Simulation summary

formula	space group	method	remark	highest-frequency Γ mode without LO–TO splitting [1/cm]	experiment
rhombohedral S	-	DFT-LDA	without LO-TO splitting	440	highest zone-centre phonon = 471 cm⁻¹ (183 K, Raman)
Pt$_{4}$Au$_{3}$Sn	I4/mmm	DFT (PBEsol)	without LO-TO splitting	176	-